Calculated properties

PBE0 predicts that C14 LaOs₂ has an energy of formation of 0.00 eV per atom. BEEF-vdW gives ErPt3 (Pm-3m) an energy of formation of -1.06 eV per atom. As measured, it has a formation enthalpy of -370 kJ/mol (give or take 0.019, by direct synthesis calorimetry). AM05 predicts that B2 CoAl (#221) has an energy of formation of -0.62 eV per atom. Experimentally, it has a formation enthalpy of -110 kJ/mol, or -0.56 eV/atom (thermochemical measurement). PBE gives CeS (Fm-3m) an energy of formation of -2.05 eV per atom. Experimentally, it has a formation enthalpy of -459.4 kJ/mol (298 K). r2SCAN predicts that ZrSe3 (P21/m) has an energy of formation of -1.23 eV per atom. r2SCAN+D4 predicts that B1 Co2 (#140) has an energy of formation of -0.21 eV per atom. rev-vdW-DF2 predicts that tetragonal rutile SnO₂ has an energy of formation of -1.78 eV per atom. In the lab, it shows a formation enthalpy of -138.8 kcal/mol (rutile). revTPSS gives 1T-PtS₂ (remark: it relaxed far from the starting structure) an energy of formation of -0.29 eV per atom. Experiment gives it a formation enthalpy of -108.8 kJ/mol.